formula, symmetry, system, functional, remark, result, experimental value
rhombohedral ordered GaSe0.5S0.5, R3m, "2D sheet, 1 ML", PBE+D3(BJ), -, ΔE_f -0.58 eV/atom, -
rutile-type O2Si, -, "point defect P_O, doped at 1 in 16, biaxially strained by -3.6% in the (001) plane", PBE0@PBE, doubtful, calculated largest E_g near the Fermi energy 2.500 eV, "undoped O2Si (P42/mnm): optical gap = 8.75 eV (single crystal, 290 K, optical absorption threshold)"
tetragonal GeO8Zr3, I-42m, "point defect Nb_Zr (4-fold site), substituted fraction x = 1/6", DFT (PBEsol), -, net μ_spin per cell 1 Bohr magnetons; highest spin moment of any atom 0.689 Bohr magnetons, -
GeSb2Te4, -, "point defect Vac_Te^0 (next to 3 Ge and 3 Sb) in a sheet, simulation box of 28 atoms", r2SCAN meta-GGA, doubtful, ionization potential 5.37 eV, -
hexagonal AsCaCdCl, P-6m2, "(11-20)-oriented surface, 9.3 Å thick", DFT (PBE), -, average nearest-neighbor distance 2.648 angstrom; slab thickness between the outermost nuclei 7.662 angstrom; separation of the closest pair of atoms 2.582 angstrom, -
orthorhombic Al2As2InSb, Imm2, "point defect Pb_Al (next to 4 As), substituted fraction x = 1/10", mBJ, "doubtful: the moment doesn't fit the electron count, so bands are partly filled on this k-mesh", calculated largest E_g near the Fermi energy 0.342 eV; calculated electronic gap between occupied and empty levels 0.000 eV, -
HfSSe, -, 2D sheet, DFT-LDA, -, electron affinity (EA) 5.32 eV, -
monoclinic Co3Fe2, C2/m, -, DFT (PBEsol), -, V/N 10.7 Å3/atom, -